Within PBE+D3(BJ), B2NP in P-6m2 (pressurized to 4.5 GPa) is found to have a volume of 10.9 Å³/atom.
ordered In0.5Al0.5N in R3m was studied in PBEsol, where its volume equals 12.9 Å³/atom.
Within PBEsol, Ni3SO6 in R3 (remark: not the ground state) is found to have a volume of 9.0 Å³/atom.
Fe in Fm-3m was studied in LDA (remark: doubtful), where its volume equals 9.6 Å³/atom. As measured, it has a volume of 11.58 Å³/atom (diffraction).